1. Ba2ScTaO6 (barium scandium tantalum oxide) [P4/mmm], (110) biaxial strain, ε = +1%: MS2 computed band gap 1.1 eV [experiment: unstrained Ba2ScTaO6 (Fm-3m): band gap 4.66 eV (powder, diffuse reflectance)]